First-principles data

Co2MnSe4 in #12 | r²SCAN | rms displacement at 298 K (Se, a): 0.087 Å | rms displacement at 298 K (Se, b): 0.080 Å | rms displacement at 298 K (Se, c): 0.080 Å
B2BaFe2O7 in #155 | r2SCAN+U and HSE06 (remark: signs depend on the cell's orientation) | piezoelectric strain coefficient (d11): 4.6 pC/N | piezoelectric strain coefficient (d14): -19.6 pC/N
SrLaCuTe2S in Cmcm | r2SCAN+rVV10 | highest phonon frequency: 281 cm-1 | mean phonon frequency: 118 cm-1 | Debye temperature of the mean phonon frequency: 227 K | widest phonon gap: 14 cm-1 | zero point energy: 22.0 meV/atom | isochoric specific heat at 298 K: 0.251 J/(g K)
Sr2NiWO6 in I4/m | r2SCAN+U (remark: without LO-TO splitting) | highest zone-center phonon: 853 cm-1 [measured: highest zone-centre phonon = 850 cm⁻¹ (powder, Raman)]
cementite-type triiron boride | PBEsol | resistivity at 300 K (a): 100 μΩ cm | resistivity at 300 K (b): 110 μΩ cm | resistivity at 300 K (c): 88 μΩ cm
O6Pt2Sn in #12, calculated at 300 K | r2SCAN+rVV10 | frequency below which heat is carried (50%): 98 cm-1 | frequency below which heat is carried (90%): 215 cm-1
Hf3Si2 in #127 | r²SCAN | mean linear thermal expansion at 300 K: 7.0 ppm/K | mean linear thermal expansion from 300 to 1000 K: 7.5 ppm/K | fully quasi harmonic thermal expansion at 300 K: 7.2 ppm/K | mean Gruneisen parameter at 300 K: 1.45 | thermal pressure at 300 K: 3.1 MPa/K | zero point swelling: 0.34 % of volume
MnO5Se2 in #60, calculated at 300 K | r2SCAN+U | cubic forces at classical thermal displacements percent of harmonic: 16 | four phonon percent of heat carrying phonons scattering: 21 | tunnelling percent of conductivity: 22